1. SnSi4C5 [P3m1]: GFN1-xTB (tight binding) electron effective mass 0.66 m₀
2. CoFeMn2P2 [Pmc2_1]: DFT (PBE) maximum local spin moment 2.670 μ_B
3. wurtzite cadmium telluride [P6_3mc], +1.5% shear strain between [0001] and [1-100]: DFT (PBE) theoretical minimum direct band gap 0.637 eV; vs experimental value: CdTe (P63mc): band gap = 1.47 eV (film, UV-Vis absorption)
4. quartz (silica) [P3_221], -0.5% biaxial strain in the (0001) plane: HSE06@PBE theoretical minimum direct band gap 8.010 eV; vs experimental value: unstrained SiO2 (P42/mnm): optical gap = 8.75 eV (single crystal, 290 K, optical absorption threshold)
5. Ge3SiO8 [P2/m]: rigid-ion Morse (force field) mean atomic volume 9.1 A^3/atom
6. Ru3SiGe4 [P3m1]: DFT (r2SCAN) mean atomic volume 17.7 A^3/atom
7. Zn3Ge2 [P4/mbm]: DFT (PBE) unit-cell edge length a 6.750 Å, cell parameter along the c axis 4.004 Å, mass per unit volume 6.214 g/cm³, nearest-neighbor distance averaged over all atoms 2.650 Å, shortest bond length from Zn to its first coordination sphere 2.620 Å, distance from zinc to the furthest atom in its first coordination sphere 2.905 Å
8. Cd2Hg2Cl3I5 [Pmm2], +1% biaxial strain in the (001) plane: HSE06@PBE theoretical minimum direct band gap 2.093 eV
9. MoZrO5 [I4mm], at 4 GPa: DFT (PBEsol) (remark: doubtful) electron effective mass 0.41 m₀
10. cadmium diarsenide [I4_122], +2% biaxial strain in the (001) plane, other dimensions held: DFT (r2SCAN) nearest-neighbor distance averaged over all atoms 2.554 Å, shortest bond length from As to its first coordination sphere 2.450 Å, distance from arsenic to the furthest atom in its first coordination sphere 2.762 Å
11. SnHfS4 [P-3m1]: r²SCAN+rVV10 theoretical band gap 1.38 eV
12. AuCoAs2S2 [P2_1], +3% biaxial strain in the (010) plane, other dimensions held: optB88-vdW DOS within ~0.4 eV of EF 0.549 states/eV per atom
13. BiHg2Br [R3m]: PBE+D3(BJ) DOS within ~0.2 eV of EF 0.182 states/eV per atom, Fermi-surface average of vF 3.534 10⁵ m/s
14. SnSiGe2 [P3m1]: DFT (LDA) mean atomic volume 24.5 A^3/atom
15. VTiO4 [I-4m2], started as Imm2: DFT (PBEsol) net spin moment 0.16 μ_B/atom
16. TaBiC2 [P3m1]: rev-vdW-DF2 DOS within ~0.4 eV of EF 0.334 states/eV per atom
17. AgInI2, sheet, +1.6% uniaxial strain along a shortest lattice vector: DFT (PBE) E_strained − E_unstrained 0.404 meV atom⁻¹, uniaxial stress as force per unit width (positive for tension) 0.201 N/m
18. TiFe2PbO6 [R3]: PBE+U maximum local spin moment 4.136 μ_B
19. TiTaCoAl3 [Amm2], +1.5% biaxial strain in the (010) plane: DFT (PBEsol) mean atomic volume 14.8 A^3/atom
20. TlCe3 [Pm-3m], +2% biaxial strain in the (001) plane: DFT (PBEsol) DOS within ~0.2 eV of EF 3.335 states/eV per atom, Fermi-surface average of vF 1.189 10⁵ m/s, degree of spin polarisation around EF 40.37 %, maximum local spin moment 0.689 μ_B, E_strained − E_unstrained 3.373 meV atom⁻¹, average in-plane normal stress (+ tensile, − compressive) 1.260 GPa
21. PbSi5C3Ge3 [P3m1]: DFT (r2SCAN) (remark: doubtful: it includes the strain energy of another functional's geometry) ΔHf 0.43 eV/atom
22. PtNi3Ge2Si2 [Pm], at 3 GPa: DFT (PBE) mean atomic volume 13.5 A^3/atom
23. ZrHfSe4, isolated sheet, +2.4% uniaxial strain in its plane, at right angles to a shortest lattice vector, other dimensions held: HSEsol valence band maximum below the vacuum level 6.09 eV
24. iron(III) bromide [R-3], -1.2% biaxial strain in the (0001) plane: rVV10 lattice strain perpendicular to the (0001) planes 0.640 %